HfTiO₄ (hafnium titanate) [Pmn2₁] was studied in DFT-PBEsol, where its atomic volume equals 12.7 Å³ per atom.
Within DFT-HSE06, RbKPdBr₄ [Pmmm] (at a pressure of 3 GPa) is found to have an atomic volume of 31.0 Å³ per atom.
Within DFT (LDA), Nb₃Si₂ [P4/mbm] is found to have an atomic volume of 15.5 Å³ per atom.
TiNi₃Cu₂ [P4/mmm] was studied in DFT-r2SCAN, where its atomic volume equals 11.6 Å³ per atom.
Cs₄BeAs₂ [R3̄m] was studied in DFT-PBEsol, where its atomic volume equals 41.2 Å³ per atom.
In4NP2As [R3m] was studied in DFT-PBEsol, where its atomic volume equals 23.4 Å³ per atom.
Cu₃AsSe₃S [R3m] was studied in DFT-HSE06, where its atomic volume equals 20.8 Å³ per atom.
Ti₂VC₂Si [P6̄m2] was studied in DFT-r2SCAN, where its atomic volume equals 11.4 Å³ per atom.
Within HSE03, VNiSi [C2/m] is found to have an atomic volume of 12.1 Å³ per atom.
Within BEEF-vdW, Ca2ScTaO6 [I4/m] is found to have an atomic volume of 12.8 Å³ per atom.
Ag₃SeF [R3] was studied in DFT-r2SCAN, where its atomic volume equals 20.2 Å³ per atom.
Within DFT-PBEsol, LaSc₂Ga₃ [P4/mmm] (biaxially strained by -1.6% in the (001) plane) is found to have an atomic volume of 20.1 Å³ per atom.
Rb2TeO3 [P321] was studied in DFT-HSE06, where its atomic volume equals 23.6 Å³ per atom. Measurements on Rb2TeO3 (C2/m) find a volume of 22.73 Å³/atom (diffraction).
Hf₂TiTe₆ [P3̄m1] (biaxially strained by +1% in the (0001) plane) was studied in HSE06+D3(BJ), where its atomic volume equals 27.2 Å³ per atom.
MgZnO₂ [P6̄m2] was studied in DFT (LDA), where its atomic volume equals 11.0 Å³ per atom.
Mg2NF [I41/amd] was studied in DFT-PBEsol, where its atomic volume equals 10.9 Å³ per atom. As measured, it has a volume of 11.00 Å³/atom (diffraction).
Within DFT-r2SCAN, HfCuSi₂ [P4/nmm] (biaxially strained by +2.4% in the (001) plane) is found to have an atomic volume of 15.4 Å³ per atom.
Mg₆GaSn [P4/mmm] was studied in DFT-r2SCAN, where its atomic volume equals 21.1 Å³ per atom.
Within DFT-PBEsol, Nb₄V₂CN [P3̄m1] is found to have an atomic volume of 13.8 Å³ per atom.
Within DFT-PBEsol, PtCu [P4mm] is found to have an atomic volume of 13.2 Å³ per atom.
Within TPSS, MgHg₃Te₄ [P4̄3m] is found to have an atomic volume of 36.0 Å³ per atom.
Within DFT-PBEsol, YTiS [P4/nmm] is found to have an atomic volume of 19.9 Å³ per atom.
Ti₂Pt₂InSb [I4̄2d] was studied in DFT-HSE06, where its atomic volume equals 19.6 Å³ per atom.
Within HSEsol+SOC, Ti₅Mo [P3̄m1] is found to have an atomic volume of 16.1 Å³ per atom.
Within PET-OMAD-S (machine-learned potential), GaAlSe₃ [R32] is found to have an atomic volume of 20.8 Å³ per atom.
Within r2SCAN+SOC, Ta2O5 [Pmmn] (-1% biaxial strain in the (001) plane) is found to have an atomic volume of 13.6 Å³ per atom. In the lab, unstrained Ta2O5 (Pmmm) shows a volume of 12.73 Å³/atom (diffraction).
TaRu3Co2 [P-6m2] was studied in AM05, where its atomic volume equals 13.0 Å³ per atom.
YPO2S [P3m1] was studied in DFT-r2SCAN, where its atomic volume equals 16.1 Å³ per atom.
NbMoPd [P4/nmm] (-1% biaxial strain in the (001) plane) was studied in CHGNet 0.3.0 (machine-learned potential), where its atomic volume equals 16.5 Å³ per atom.
CoNiRu4 [P4/mmm] was studied in MACE-MPA-0 (machine-learned potential), where its atomic volume equals 13.1 Å³ per atom.
Within DFT-r2SCAN, W [Pm-3n] (+0.5% uniaxial strain along [110]) is found to have an atomic volume of 16.2 Å³ per atom. When unstrained W (Pm-3n) is measured, the volume is 16.42 Å³/atom (diffraction).
BaMg₄La [F4̄3m] was studied in HSE12, where its atomic volume equals 31.1 Å³ per atom.